| compound | space group | theory | formation energy per atom [eV per atom] | expt. |
|---|---|---|---|---|
| Gd4Sc2O9 | C2/m | r2SCAN | -3.74 | - |
| ScAu2 | I4/mmm | r2SCAN | -0.87 | formation enthalpy -250.2 kJ/mol, or -0.8644 eV/atom (high-temperature direct synthesis calorimetry) |
| Mn3Ni5Be8 | I4/mmm | r2SCAN+rVV10 | -0.32 | - |
| OsTa3Se2 | P4mm | r2SCAN+rVV10 | -0.43 | - |
| Tl2SnAs2S6 | P-3 | PBE | -0.32 | - |
| thallium monofluoride | Pbcm | PBE | -1.73 | formation enthalpy -324.7 kJ/mol, or -1.683 eV/atom (298 K) |
| iron trihydroxide | Pm | r2SCAN+rVV10 | -1.23 | Fe(OH)3 (phase not stated): formation enthalpy -823 kJ/mol, or -1.219 eV/atom (298.15 K) |
| EuRuIrAs2 | I-4m2 | r2SCAN | -0.77 | - |